Simulation summary

| Formula | Symmetry | Case | Method | Calculated bandgap energy [eV] | measured |
|---|---|---|---|---|---|
| Al3NAs2 | I-4m2 | - | HSE06@PBE | 1.0 | - |
| orthorhombic NbB | Cmcm, No. 63 | at the lattice parameters of WB | PBEsol | 0.0 | unstrained NbB (Cmcm): band gap = 0 eV (a metal, no gap) |
| tetragonal NaZnSb | P4/nmm, No. 129 | - | PBE+SOC | 0.0 | - |
| CsCl-type RbI | Pm-3m, No. 221 | - | r2SCAN+D3(BJ) | 4.2 | RbI (rocksalt, Fm-3m): band gap = 6.1 eV |
| cubic Be4TeSe3 | P-43m, No. 215 | - | PBE0@PBE | 3.4 | - |
| cubic GaAs | - | - | B3LYP | 1.5 | band gap = 1.42 eV (zincblende, 298 K) |
| 3C-SiC | - | -3.6% (001) biaxial strain | HSE06@PBE | 1.9 | unstrained SiC (3C, F-43m): band gap = 2.23 eV |
| half-Heusler TiPtGe | - | at 12 GPa | HSE06 | 1.8 | - |
| zincblende BP | - | [111] axis strained uniaxially by +1.2% | GW (G0W0 from PBEsol) | 1.9 | unstrained BP (F-43m): band gap = 2.0 eV (298 K) |
| hexagonal Li3As | P63/mmc, No. 194 | at the lattice parameters of Li3P | GW (G0W0 from PBE) | 1.2 | - |
| rhombohedral Ba2PI | R-3m, No. 166 | - | LDA | 1.0 | - |
| cubic Na3LiH4 | Pm-3m, No. 221 | - | PBE0@PBE | 5.2 | - |